Simulation summary

Within PET-MAD-S 1.6 (machine-learned potential), B2 MgSc (+1% strain applied along the [110] axis) is found to have a minimum optical phonon frequency ω_min at the Γ point (imaginary modes negative) of 270.0 cm^-1.
Within DFT-PBEsol, Ti2N2O in Cmc21 (-2% biaxial strain in the (100) plane) is found to have an elastic strain energy of 4.831 meV/atom and an average of the two in-plane principal stresses (tension taken as positive) of -2.096 GPa.
YSc2InN4 in I-4m2 (+2% (001) biaxial strain) was studied in DFT-PBE, where its cell volume per atom equals 13.1 Å3/atom.
NbRe3S6Se2 in P3m1 was studied in PBE+D3(BJ), where its crystal density equals 7.790 g cm⁻³, its average distance from each atom to its closest neighbor equals 2.427 Å, its cell parameter a equals 3.229 Å, its lattice constant c equals 23.64 Å and its Re-site bond length averaged over the 6 nearest neighbours equals 2.441 Å.
Within DFT-PBEsol, Al4PAs3 in Cm is found to have a minimum optical phonon frequency ω_min at the Γ point (imaginary modes negative) of 70.55 cm^-1, an orientationally averaged electronic relative permittivity εr,∞ of 9.244 and a static refractive index n(0) averaged over directions of 3.040.
YNi2Ge2 in I4/mmm was studied in vdW-DF-cx, where its density of electronic states g(E) within roughly 0.2 eV on either side of the Fermi level equals 0.660 states/eV per atom.
Within DFT-PBEsol, GaInAsSb in Pmm2 (ε = +2% along [010], all other strain components zero) is found to have a computed Eg of 0.00 eV.
MgZn2O3 in P3m1 (12 GPa) was studied in DFT-PBEsol (remark: doubtful), where its mh* (harmonic average over directions) equals 0.655 m₀.
Within DFT-PBE, TiIrO4 in Pmmm is found to have a density of electronic states g(E) within roughly 0.4 eV on either side of the Fermi level of 0.266 states/eV per atom.
Within DFT-PBE, Lu5Cr6In11 in Amm2 is found to have a cell parameter a of 4.487 Å, a lattice constant b of 14.86 Å and a lattice constant c of 14.83 Å.
CdHgSe2 in P3m1 was studied in DFT-r2SCAN, where its cell volume per atom equals 29.3 Å3/atom.
WMoFeB2 in Cmmm was studied in DFT-r2SCAN, where its density of electronic states g(E) within roughly 0.2 eV on either side of the Fermi level equals 0.422 states/eV per atom, its spin polarization near the Fermi level equals 9.99 % and its maximum site-projected spin moment equals 2.376 μB.
Within DFT-PBE, NbWO4 in Cmmm (2 GPa) is found to have a cell volume per atom of 11.6 Å3/atom.
rock-salt SrTe in Fm-3m (+1.2% uniaxial strain along [001]) was studied in DFT-HSE06, where its computed Eg equals 2.64 eV. In experiments on unstrained SrTe (Fm-3m), the smallest direct gap is 3.6 eV (optical spectroscopy).
Within RPBE, CrMnO3 in R-3 is found to have a density of electronic states g(E) within roughly 0.2 eV on either side of the Fermi level of 0.555 states/eV per atom, a spin polarization near the Fermi level of 92.28 % and a maximum site-projected spin moment of 3.518 μB.
Within HSE06@PBE, Zn2AsI in R3m is found to have a computed Eg of 1.22 eV.
Within DFT-PBE, Zr3TiO8 in I-42m (+1.5% (001) biaxial strain) is found to have an elastic strain energy of 7.326 meV/atom and an average of the two in-plane principal stresses (tension taken as positive) of 6.767 GPa.
HfZrTi2W8 in P3m1 (+2.4% (0001) biaxial strain, out-of-plane dimension fixed) was studied in DFT-r2SCAN, where its computed Eg equals 0.00 eV.
WMo3Ru12 in Pmm2 (-1% uniaxial strain along [001]) was studied in DFT-PBEsol, where its cell volume per atom equals 13.7 Å3/atom.
Within DFT-PBE, SnGeSeS3 in P1 (-0.5% strain applied along the [001] axis) is found to have an effective mass of electrons of 0.32 m₀.
Within PBEsol0, Cd2SSe in P3m1 is found to have a computed Eg of 2.25 eV.
MgZnO2 in P3m1 (+0.75% (11-20) biaxial strain) was studied in rigid-ion Morse (force field), where its cell volume per atom equals 11.9 Å3/atom.
Within PET-MAD-S 1.6 (machine-learned potential), InS in P63mc is found to have an energy relative to the I4/mcm phase of 189.6 meV/atom.
InGa5As5Sb in P3m1 (-1.2% (0001) biaxial strain) was studied in GFN1-xTB (tight binding), where its cell volume per atom equals 24.6 Å3/atom.
CdHgAsBr in P3m1 (in the unit cell of CdHgAsCl) was studied in DFT (LDA), where its density of electronic states g(E) within roughly 0.2 eV on either side of the Fermi level equals 0.123 states/eV per atom.
Within DFT-PBEsol, Ba-122 (BaFe2As2) (+1.6% strain applied along the [001] axis) is found to have a cell parameter a of 3.881 Å, a lattice constant c of 12.55 Å, a crystal density of 7.007 g cm⁻³, an average distance from each atom to its closest neighbor of 2.501 Å, a minimum first-shell distance around Ba of 3.352 Å and a maximum first-shell Ba–neighbour separation r_max of 4.351 Å. Experiment gives unstrained BaFe2As2 (I4/mmm) a = 3.963, c = 13.022 Å (powder XRD).
Within DFT-PBEsol, cubic SrTiO3 in Pm-3m (remark: without LO-TO splitting) is found to have a top zone-centre optical mode of 534 cm^-1. In experiments on it, the highest zone-centre phonon is 544 cm⁻¹ (cubic perovskite, single crystal, 300 K, infrared ellipsometry).
Within DFT-PBE, MnMoP2 in P-3m1 is found to have a net spin moment of 0.36 μB per atom.
Within Stillinger-Weber (force field), CdZn3S2Se2 in P3m1 is found to have a minimum optical phonon frequency ω_min at the Γ point (imaginary modes negative) of 52.94 cm^-1.
Li2V3NbO8 in Cc was studied in PBE+U, where its maximum site-projected spin moment equals 1.860 μB.
Within HSE03, CeNiAs in P63/mmc is found to have a computed Eg of 0.00 eV.
Mg2AlTaO6 in Fm-3m was studied in DFT-PBEsol (remark: doubtful), where its mh* (harmonic average over directions) equals 1.390 m₀.